Ti2CuAl (space group P3m1) by PBE -> density of states within about 0.2 eV of the Fermi level 0.577 states/eV per atom, mean Fermi velocity 2.676 10⁵ m/s
NiCuAl2 (space group P4/mmm) by PET-OMat-S (machine-learned potential) -> shear modulus (Hill average) 56.41 GPa, Young's modulus (Hill average) 149.0 GPa, elastic constant C11 248.3 GPa, elastic constant C12 45.68 GPa, elastic constant C13 123.7 GPa, elastic constant C33 166.4 GPa
TiVSiGe (space group Cmm2) by PET-OMAD-S (machine-learned potential) -> energy of formation -0.41 eV/atom
RuAl (space group P3m1) by PBEsol -> density of states within about 0.2 eV of the Fermi level 0.598 states/eV per atom, mean Fermi velocity 3.621 10⁵ m/s, Drude plasma energy (mean over directions) 4.115 eV, Drude plasma energy (in the basal plane) 4.508 eV, Drude plasma energy (along c) 3.187 eV, resistivity times mean free path, ρλ (mean over directions) 13.04 10⁻¹⁶ Ω m²
zinc-blende GaSb (space group F-43m), at 8 GPa by PBEsol -> shear modulus (Hill average) 33.55 GPa, Young's modulus (Hill average) 89.23 GPa, elastic constant C11 116.9 GPa, elastic constant C12 72.58 GPa, elastic constant C44 44.31 GPa; vs observed: GaSb (F-43m) at ambient pressure: shear modulus = 34 GPa (polycrystal, 298 K), C44 = 43.2 GPa (300 K); GaSb (ZnS type, F-43m) at ambient pressure: C11 = 88.5 GPa (single crystal, adiabatic), C12 = 40.4 GPa (single crystal, adiabatic); GaSb (sphalerite, F-43m) at ambient pressure: Young's modulus = 76 GPa
RuIrAgCu (space group P3m1) by PBEsol -> elastic Debye temperature 351.9 K
antifluorite Na2Te, under biaxial strain of -2.4% in the (001) plane by WC -> hole mass (harmonic mean over directions) 0.626 m_e, energy relative to the unstrained cell 4.486 meV/atom, mean in-plane stress, positive in tension -0.937 GPa
zincblende BeSe by PBEsol -> calculated band gap 2.47 eV; vs observed: band gap = 4.2 eV
ordered Sc0.5Ga0.5N (space group P3m1), at a pressure of 10 GPa by HSE06 -> calculated band gap 3.73 eV
AlBN2 (space group P-4m2), ε_biax = +4.5% in the (001) plane, all other strains zero by PBEsol -> energy relative to the unstrained cell 55.79 meV/atom, mean in-plane stress, positive in tension 22.59 GPa
Ta2NbN3 (space group P-6m2) by PET-OMAD-S (machine-learned potential) -> volume 10.6 Å³/atom
MgCNi3 (space group Pm-3m), -1% biaxial strain in the (001) plane by PBE -> volume 11.0 Å³/atom
HfSiC2 (space group P-4m2), uniaxial strain ε = -2% along [100] by PET-OMat-S+D3(BJ) (machine-learned potential) -> energy relative to the unstrained cell 4.317 meV/atom, uniaxial stress, positive in tension -5.549 GPa
ordered InP0.5As0.5 (space group P3m1) by revTPSS -> volume 27.2 Å³/atom
Ru2GeTa (space group P4/mmm) by r2SCAN -> density of states within about 0.2 eV of the Fermi level 0.561 states/eV per atom, mean Fermi velocity 3.945 10⁵ m/s, spin polarisation near the Fermi level 34.94 %, largest spin moment on one atom 0.352 μB
AlB2-type YB2 (space group P6/mmm), uniaxial strain ε = +2% along [11-20] by r2SCAN -> density of states within about 0.2 eV of the Fermi level 0.281 states/eV per atom, mean Fermi velocity 6.507 10⁵ m/s, Drude plasma energy (mean over directions) 5.102 eV, resistivity times mean free path, ρλ (mean over directions) 12.66 10⁻¹⁶ Ω m², energy relative to the unstrained cell 5.145 meV/atom, uniaxial stress, positive in tension 6.607 GPa
BPS4 (space group I-4) by PBE -> volume 19.6 Å³/atom; vs observed: BPS4 (I222): volume = 22.15 Å³/atom (diffraction)
damiaoite (PtIn2) by PET-OMAD-S (machine-learned potential) (remark: without LO-TO splitting) -> top optical phonon 137 cm-1
RuCuNb2 (space group P4/mmm) by PBEsol (remark: without LO-TO splitting) -> top optical phonon 216 cm-1
ordered In0.5Al0.5N (space group R3m) by rSCAN -> calculated band gap 0.93 eV; vs observed: In0.5Al0.5N (alloy, wurtzite, P63mc): optical gap = 2.56 eV (film, sputtered on sapphire, degenerate n-type 10^20-10^21 cm-3, Burstein-Moss shifted)
Sr3CaS4 (space group Pm-3m) by PBE -> elastic Debye temperature 349.2 K, hole mass (harmonic mean over directions) 0.512 m_e
tetragonal ZnF2, under biaxial strain of +3% in the (001) plane by PBEsol -> energy relative to the unstrained cell 7.326 meV/atom, mean in-plane stress, positive in tension 3.679 GPa
hcp Lu by PBEsol -> bulk modulus 51 GPa; vs observed: bulk modulus = 47.6 GPa (hcp)
BeZnS2 (space group P3m1), +1.5% biaxial strain in the (0001) plane by PBEsol -> lattice constant a 3.648 Å, lattice constant c 5.912 Å, density 3.376 g/cm³, mean distance to the nearest neighbour 2.166 Å, shortest distance from Zn to its first shell of neighbours 2.284 Å, longest distance from Zn to its first shell of neighbours 2.307 Å